First-principles data

Task: estimate the r2SCAN+D4 result for 1T-platinum disulphide (P$\bar{3}$m1).
Answer: cell volume per atom 19 A^3/atom
Experiment gives it a volume of 18.26 Å³/atom (diffraction).

Q: What does a calculation of effective masses (r2SCAN on HSE06+D3's structure, without spin-orbit coupling) give for LaI3 (Cmcm)?
A: The direction-averaged hole mass is 0.63 m0, the conduction-band density of states effective mass is 1.12 m0, the m*$_e$ along the lightest axis is 1.03 m0, the largest principal value of the conduction-band effective mass tensor is 1.18 m0, the energy of the next band above the CBM at the same k-point, relative to the CBM is 0.46 eV and the hole density-of-states effective mass is 0.82 m0.

Q: What does PBEsol give for tetragonal Pt$_4$Pd$_3$Ir$_3$H$_2$ (P$\bar{4}$m2) (wavelength: 633, thickness: 10)?
A: The smallest eigenvalue of the plasma frequency tensor is 3.88 eV, the R(633 nm) is 77 %, the plasmonic figure of merit −ε′/ε″ at 633 nm is 1.05, the lightness index L* is 89, the color coordinate a* is 1 and the colour coordinate b* is 3.

Q: What does DD-RSH-CAM with spin-orbit coupling give for tetragonal InNaSe$_2$ (I$\bar{4}$2d)?
A: The computed difference between the lowest direct and fundamental band gaps (E$_{dir}$ − E$_g$) in DD-RSH-CAM is 0.00 eV.

Q: What does r2SCAN, for the best-conducting or the mean polarisation give for ThIr3B2 (P6/mmm)?
A: The lowest plasmon energy ħω_p (highest-conductivity or averaged polarization) is 22.81 eV.

Task: estimate the r2SCAN result for SrMg2In (Cmcm).
Answer: D$_{calc}$ 3.63 g/cm³, energy relative to competing phases 16 meV per atom, atomisation energy per atom 2.21 eV atom⁻¹ and DOS at E$_F$ 0.43 per eV per atom

Task: estimate the r2SCAN with independent particles and G0W0's gap, at long wavelengths result for rhombohedral LaRbO$_2$ (R$\bar{3}$m).
Answer: zero-frequency birefringence at the independent-particle level 0.076 and n(0) (IPA) 1.81

Task: estimate the r2SCAN, at 300 K with vibrations result for hexagonal Sn$_4$Ni$_8$ScTm$_3$ (P$\bar{6}$m2).
Answer: phonon-corrected volume V at room temperature from the r2SCAN meta-GGA 16.83 A^3/atom

Q: What does r2SCAN, of the electrons alone, at long wavelengths give for orthorhombic lead difluoride (Amm2)?
A: The refractive index (RI) is 1.873 and the double refraction is 0.040.
In experiments on PbF2 (cubic, Fm-3m), the refractive index is 1.73 (at 2000 nm).

Task: estimate the r2SCAN+rVV10 result for tetragonal NaBr$_2$ (I4/mmm).
Answer: ΔH$_f$ -1.1 eV atom⁻¹

Task: estimate the r2SCAN result for tetragonal Al$_2$BaSi$_2$ (I4/mmm).
Answer: magnetization M 0.0 μB/atom

Q: What does r2SCAN give for Nd3GaO6 (Cmc21)?
A: The D$_{calc}$ is 6.65 g/cm³ and the energy relative to competing phases is -21 meV per atom.

Task: estimate the r2SCAN+rVV10 result for monoclinic bismuth disulfide (C2/m).
Answer: cell volume per atom 24 A^3/atom

Task: estimate the r2SCAN result for BaIn3Ge (I4mm).
Answer: solar absorptance of a flat surface 37 %, plasmonic figure of merit −ε′/ε″ at 532 nm 0.32, R(532 nm) 64 %, luminous transmittance in daylight (10 nm film) 16 % and 532 nm reflectivity contrast between light polarizations 2 points

Q: What does r2SCAN+D4 give for rhombohedral HfPtSe$_2$S$_2$ (R$\bar{3}$m)?
A: The G-modulus is 19.5 GPa and the Young's modulus is 49.5 GPa.

Q: What does r2SCAN give for monoclinic GaAlO3 (C2/m)?
A: The conduction-band density of states effective mass is 0.35 m0, the m*$_e$ along the lightest axis is 0.32 m0, the largest principal value of the conduction-band effective mass tensor is 0.38 m0, the energy of the next band above the CBM at the same k-point, relative to the CBM is 2.31 eV, the hole density-of-states effective mass is 4.74 m0 and the effective hole mass m$_h$* along the direction of smallest mass is 2.16 m0.

Task: estimate the HSE06 result for rhombohedral MgLiF$_3$ (R3c).
Answer: computed electronic band gap 10.1 eV

Q: What does r2SCAN+rVV10 give for trigonal ZrPdS$_2$ (P3m1)?
A: The cell volume per atom is 19 A^3/atom.

Task: estimate the r2SCAN result for monoclinic Ga$_{11}$InB$_4$O$_{24}$ (Pm).
Answer: conduction-band density of states effective mass 0.33 m0, m*$_e$ along the lightest axis 0.33 m0, largest principal value of the conduction-band effective mass tensor 0.36 m0, energy of the next band above the CBM at the same k-point, relative to the CBM 2.37 eV, hole density-of-states effective mass 9.20 m0 and effective hole mass m$_h$* along the direction of smallest mass 1.92 m0

Task: estimate the r2SCAN+rVV10 result for BaAl2SeI6 (P1).
Answer: ΔH$_f$ -1.2 eV atom⁻¹

Q: What does the Bethe-Salpeter equation (on r2SCAN's bands, from G0W0's gap) give for monoclinic K$_2$Ge$_3$O$_7$ (C2/c) (gap: G0W0)?
A: The computed excitation energy of the lowest bright exciton (using the G0W0 quasiparticle gap) is 4.76 eV.

Task: estimate the r2SCAN result for monoclinic NaRbBr$_6$ (P2/m).
Answer: cell volume per atom 35 A^3/atom

Task: estimate the r2SCAN+rVV10, from the optical spectrum result for trigonal Sr$_2$Na$_2$N (P$\bar{3}$m1) (wavelength: 633, thickness: 10).
Answer: conduction-electron plasma energy 3.85 eV

Task: estimate the r2SCAN result for tetragonal palladium(II) oxide chloride (I4$_1$/amd).
Answer: magnetization M 0.0 μB/atom